According to DFT-LDA, Al₂Cr (Pnma) (spin-paired calculation) (remark: doubtful: it includes the strain energy of another functional's geometry) has an energy relative to the ferromagnetic start of 26.16 meV per Cr atom.
At the SevenNet-0 (machine-learned potential) level, Mn2TaS4 (C2/m) shows a bulk modulus of 88 GPa.
According to DFT (r2SCAN), Co₂FeMnNi₄ (Pmm2) has a volume of 11.1 Å³/atom.
According to DFT (PBEsol), BFO (R3̄c) (remark: doubtful) has a volume of 11.1 Å³/atom. Experimentally, BiFeO3 (R3c) has a volume of 12.36 Å³/atom (296 K, diffraction).